First-principles data

Measurements on CdIn2Se4 (I-4) find a smallest direct gap of 1.49 eV (β, absorption edge).
Q: What does HSE06 hybrid DFT give for defect chalcopyrite CdIn2Se4 [I-4]?
A: The computed least direct gap is 1.85 eV.

Task: estimate the vdW-DF-cx result for HfNF [P4/nmm].
Answer: formation energy -2.62 eV/atom

Task: estimate the r2SCAN meta-GGA result for lithium manganese nickel germanide (Li₃Mn₄Ni₅Ge₄) [P4̄3m].
Answer: volume 12.2 Å³/atom

Task: estimate the r2SCAN meta-GGA result for Pb2WO5 [C2/c].
Answer: formation energy -1.83 eV/atom

Q: What does r²SCAN+rVV10 give for FrSrSb [Pnma]?
A: The volume is 44.2 Å³/atom.

Task: estimate the r²SCAN+rVV10 result for zirconium platinum arsenide (ZrPtAs) [P6̄2m] (non-spin-polarized).
Answer: density 11.56 g/cm³, cohesive energy 6.04 eV/atom and states at Fermi level 0.646 per eV per atom

Q: What does HSE06+D3 give for Bi₂O₂S [I4/mmm]?
A: The formation energy is -1.00 eV/atom.

Q: What does r2SCAN meta-GGA give for ScTc2Si [Cmcm]?
A: The density is 7.24 g/cm³, the cohesive energy is 5.82 eV/atom and the states at Fermi level is 0.97 per eV per atom.

Task: estimate the DFT (PBE) result for barium manganese niobium oxide (Ba₂MnNbO₆) [I4/mmm].
Answer: magnetic moment 0.00 μB/atom

Q: What does r2SCAN meta-GGA give for intermetallic Pt₂ZnBi₂ [Immm]?
A: The magnetic moment is 0.00 μB/atom.

Task: estimate the a fit to the RPA's screening (on r²SCAN's bands) result for sodium zinc phosphide (NaZnP) [P4/nmm].
Answer: inverse range of the screening 1.20 Å⁻¹

Q: What does DFT (PBEsol) give for U3Rh4Ge4 [Immm]?
A: The formation energy is -0.53 eV/atom.

Q: What does r2SCAN meta-GGA give for Fe3Si2O6(OH)3 [P31m]?
A: The formation energy is -1.89 eV/atom.

Q: What does HSE06 hybrid DFT give for CsAsF₆ [F4̄3m]?
A: The computed band gap is 8.55 eV.

Task: estimate the r2SCAN meta-GGA result for intermetallic CeFe₃Pd₁₂ [R3̄m].
Answer: magnetic moment 0.83 μB/atom

Task: estimate the DFT (PBE) result for Cs3NaSn4 [Cmcm].
Answer: magnetic moment 0.00 μB/atom

Task: estimate the a learned potential, which relaxed it where DFT didn't result for Nb₂Zr₃Ge₃B [P6₃/mcm].
Answer: volume, as a learned potential alone relaxes it 16.53 Å³ per atom, formation energy, as a learned potential alone relaxes it -0.853 eV per atom and energy above rivals, as a learned potential alone relaxes it 9 meV per atom

Task: estimate the r2SCAN meta-GGA result for Ta₃C₂N [P3̄m1].
Answer: magnetic moment 0.00 μB/atom

Experiment gives AlOCl (Pmmn) a formation enthalpy of -794.8 kJ/mol (powder, 298 K, solution calorimetry).
Task: estimate the r²SCAN+D4 result for AlOCl [Pmmn].
Answer: formation energy -2.68 eV/atom

Task: estimate the HSEsol result for NaInTeSe [I212121].
Answer: computed band gap 2.22 eV

Q: What does r²SCAN+U give for CdYO₂Cl [P3m1]?
A: The formation energy is -2.56 eV/atom.

Task: estimate the r²SCAN+U result for lithium iron fluoride (Li₃FeF₅) [I4₁] (remark: the magnetic order is undecided).
Answer: largest atomic moment 3.45 μB and magnetisation 0.52 T

Q: What does r²SCAN+rVV10 give for RbCrO2 [P63/mmc]?
A: The computed least direct gap is 2.54 eV.

Task: estimate the r²SCAN+U result for Co6Fe3Ge3O16 [R3m].
Answer: volume 10.5 Å³/atom

Task: estimate the r2SCAN meta-GGA result for ZrCdZn [P63/mmc].
Answer: density 7.79 g/cm³, cohesive energy 2.93 eV/atom and states at Fermi level 0.714 per eV per atom

Q: What does derived from G0W0 with the Bethe-Salpeter equation (from r²SCAN) give for potassium lanthanum oxide (KLaO₂) [R3̄m]?
A: The computed mismatch between the optical gap and 5.2 eV is 0.02 eV.

Task: estimate the r²SCAN+rVV10 result for MgTlPS₄ [I222].
Answer: strongest infrared line 390 cm⁻¹, strength of the strongest infrared line 769 km/mol per formula unit, strength per volume of all the infrared lines 13.06 km/mol per Å³, share of the strongest infrared line in the strength of all 33 % and highest vibration at Γ, without the longitudinal shift 537 cm⁻¹

Task: estimate the r2SCAN meta-GGA result for GdAsSe [P4/nmm].
Answer: volume 22.8 Å³/atom

Q: What does DFT (PBEsol) give for silver vanadium sulfide (AgV₃S₆) [P31m]?
A: The volume is 18.5 Å³/atom.

Q: What does r2SCAN meta-GGA give for intermetallic GdMgCu₂ [Fm3̄m]?
A: The shear modulus is 22 GPa and the Young's modulus is 60 GPa.

Experiment gives CeCoIn5 (P4/mmm) a volume of 22.80 Å³/atom (diffraction).
Q: What does r2SCAN meta-GGA give for intermetallic CeCoIn₅ [P4/mmm]?
A: The volume is 23.0 Å³/atom.

Task: estimate the r2SCAN meta-GGA result for intermetallic GdAuCd [P6̄2m].
Answer: bulk modulus 85 GPa